Calculated properties

LDA predicts that TlScF4 [P4/mmm] (uniaxial [001] strain of +1%) has an energy relative to the unstrained cell of 0.244 meV/atom and a uniaxial stress, positive in tension of 0.908 GPa.
PBE predicts that CuO2 [Fd-3m] has a density of states within about 0.4 eV of the Fermi level of 0.774 states/eV per atom, a spin polarisation near the Fermi level of 62.23 % and a largest spin moment on one atom of 0.329 μB.
PBE gives Ga2Al3P3As2 [Cm] (-4.5% biaxial strain in the (100) plane) an energy relative to the unstrained cell of 46.06 meV/atom and a mean in-plane stress, positive in tension of -7.724 GPa.
RPBE predicts that ZrB12 [Fm-3m] has a volume of 8 Å³ per atom. Experiment gives it a volume of 7.81 Å³/atom (140 K, diffraction).
PBE gives Mg2ScTaO6 [Pmm2] a lowest optical phonon at the zone centre (negative if imaginary) of -189.1 cm⁻¹, a mean electronic relative permittivity of 3.689 and a long-wavelength refractive index (mean over directions) of 1.921.
PBE gives Ti2TaVO8 [Pmm2] (sheared by +1.5% between the [100] and [001] axes) a density of states within about 0.4 eV of the Fermi level of 0.263 states/eV per atom, a spin polarisation near the Fermi level of 47.98 % and a largest spin moment on one atom of 1.504 μB.
PBE predicts that FeNi2TeO6 [R3] (+1% biaxial strain parallel to (0001)) (remark: not the ground state) has a strain normal to the (0001) plane of -0.976 %.
PBE gives Cd2AsCl [P3m1] (-2.4% biaxial strain parallel to (0001)) a strain normal to the (0001) plane of 2.457 %.
PBEsol gives MnFe2Ni9 [P4/mmm] (-1.5% biaxial strain parallel to (110)) a volume of 10 Å³ per atom.
MACE-MPA-0+D3(BJ) (machine-learned potential) gives Mg2Cd2CaZnSe6 [Cm] a formation energy of -1.0 eV per atom.
PBE0@PBE gives Pb2SbTaO6 [Amm2] a calculated band gap of 1.8 eV.
PBEsol predicts that GeSiC2 [P63mc] has a calculated band gap of 2.2 eV.
PBE gives RuCo2NiSi8 [R3m] (-3% uniaxial strain along [1-100]) a volume of 13 Å³ per atom.
PBEsol gives GdC2 [I4/mmm] (remark: not the ground state) a net magnetic moment of 2.3 μB per atom.
PET-OMat-S (machine-learned potential) gives YBaCuRuO5 [P4mm] (+0.8% biaxial strain parallel to (001)) a volume of 13 Å³ per atom.
PBE gives Ni2NCl [P-4m2] a mean Fermi velocity of 1.437 10⁵ m/s.